First-principles data

1. tetragonal GeInLiSe4 in I-4, tetragonal: GAM hole effective mass mh* harmonically averaged over directions 0.481 m_e
2. trigonal Cl6MgSn in P312, trigonal: MGGAC (remark: doubtful) hole effective mass mh* harmonically averaged over directions 1.302 m_e
3. monoclinic C6H3Cl2NO2 in P2_1/m, monoclinic, at 4 GPa: rVV10 (remark: doubtful: two programs disagree under rVV10) hole effective mass mh* harmonically averaged over directions 3.086 m_e
4. tetragonal Cu2MoSe4 in I-42m, tetragonal: TASK hole effective mass mh* harmonically averaged over directions 0.850 m_e
5. monoclinic AlGa4InO12Sc2 in C2, monoclinic, +2% uniaxial strain along [100], other dimensions held: GLLB-SC (remark: doubtful: the differences between the cells may be largely numerical noise or rounding) hole effective mass mh* harmonically averaged over directions 2.975 m_e
6. monoclinic CdGe2I2O2 in C2/m, monoclinic: rVV10 hole effective mass mh* harmonically averaged over directions 0.603 m_e
7. C7H7ClO4 in P-1, +4.5% biaxial strain in the (010) plane: rVV10 (remark: doubtful) hole effective mass mh* harmonically averaged over directions 4.624 m_e
8. Cd5Be3S7Te in Cm, -3% uniaxial strain along [010], other dimensions held: r2SCAN hole effective mass mh* harmonically averaged over directions 0.564 m_e, E_strained − E_unstrained 6.575 meV atom⁻¹, longitudinal stress in uniaxial tension (+) or compression (−) -3.055 GPa
9. rhombohedral gallium(II) sulfide (GaS) in R-3m, rhombohedral, -1.2% uniaxial strain along [11-20]: r2SCAN+D3(BJ) hole effective mass mh* harmonically averaged over directions 0.462 m_e, E_strained − E_unstrained 1.165 meV atom⁻¹, longitudinal stress in uniaxial tension (+) or compression (−) -1.369 GPa
10. triclinic C16H14IN3S2 in P1, triclinic: PBEsol+D3 (remark: doubtful) hole effective mass mh* harmonically averaged over directions 7.833 m_e
11. trigonal O6SrTeZr in P312, trigonal, at 3 GPa: HLE17 (remark: doubtful) hole effective mass mh* harmonically averaged over directions 6.055 m_e
12. CsVCl6 in F-43m: MS-B86bl (remark: doubtful) hole effective mass mh* harmonically averaged over directions 6.273 m_e
13. orthorhombic GeLi2Se3 in Imm2, orthorhombic: PBEsol hole effective mass mh* harmonically averaged over directions 0.899 m_e
14. orthorhombic perovskite potassium niobate: HSE06 (remark: doubtful) hole effective mass mh* harmonically averaged over directions 1.532 m_e
15. orthorhombic Ba2CdSb2 in Cmc2_1, orthorhombic: LDA hole effective mass mh* harmonically averaged over directions 0.210 m_e
16. monoclinic C2H6Mg in P2_1/c, monoclinic: rVV10 (remark: doubtful) hole effective mass mh* harmonically averaged over directions 2.039 m_e
17. A-type Y2O3 in P-3m1, -3.6% uniaxial strain along [1-100], other dimensions held: TM hole effective mass mh* harmonically averaged over directions 0.886 m_e
18. B2PAs in R3m: GLLB-SC hole effective mass mh* harmonically averaged over directions 0.256 m_e
19. monoclinic C12H12S4 in P2_1/c, monoclinic: optB88-vdW hole effective mass mh* harmonically averaged over directions 0.900 m_e
20. C5H10N2Te2 in C2/c, at 2 GPa: rVV10 hole effective mass mh* harmonically averaged over directions 0.856 m_e
21. hexagonal AuO2Rh in P6_3/mmc, hexagonal: PBEsol (remark: doubtful: the gap is so narrow that the bands may be inverted) hole effective mass mh* harmonically averaged over directions 3.427 m_e
22. NaHSe in P4/nmm: BEEF-vdW (remark: doubtful: it relaxed to a cell whose proportions differ from the given one's by over 8%) hole effective mass mh* harmonically averaged over directions 1.452 m_e, GH 4.92 GPa, E_VRH 12.30 GPa, C11 31.23 GPa, C12 2.10 GPa
23. rhombohedral CdHg2Se5Zn2 in R3m, rhombohedral, R3m order with 12% unlike pairs: r2SCAN (remark: doubtful: the gap is so narrow that the bands may be inverted) hole effective mass mh* harmonically averaged over directions 0.125 m_e
24. tetragonal Ba2GaNbO6 in P4/mmm, tetragonal: r2SCAN (remark: doubtful) hole effective mass mh* harmonically averaged over directions 1.515 m_e
25. 3R-CCl2Lu2: PBEsol+D3(BJ) hole effective mass mh* harmonically averaged over directions 0.887 m_e
26. XeF2 in I4/mmm: LDA hole effective mass mh* harmonically averaged over directions 1.131 m_e
27. 4H-silicon carbide in P6_3mc, hexagonal: PBEsol hole effective mass mh* harmonically averaged over directions 0.623 m_e; vs lab value: hole mass 1 m_e (4H, 300 K)
28. orthorhombic BaMo2O11Se2 in Cmc2_1, orthorhombic, +2.25% biaxial strain in the (010) plane: r2SCAN (remark: doubtful) hole effective mass mh* harmonically averaged over directions 3.987 m_e
29. monoclinic Al3Cd2GaTe8 in C2, monoclinic: LDA hole effective mass mh* harmonically averaged over directions 0.323 m_e
30. orthorhombic iron disilicide (FeSi2) in Cmce, orthorhombic, -3% biaxial strain in the (100) plane: r2SCAN hole effective mass mh* harmonically averaged over directions 0.888 m_e, E_strained − E_unstrained 36.24 meV atom⁻¹, average in-plane stress (σxx + σyy)/2 (tensile > 0) -16.67 GPa; vs lab value: unstrained FeSi2 (Cmce): hole mass 0.9 m_e (multi-band fit to Udono's measured conductivity)
31. hexagonal germanium diiodide (GeI2) in P6_3mc, hexagonal, on the lattice of GeAt2: LDA hole effective mass mh* harmonically averaged over directions 1.591 m_e
32. InSbSeTe2 in R-3m, R-3m order with 33% unlike pairs: r2SCAN+D3(BJ) hole effective mass mh* harmonically averaged over directions 0.427 m_e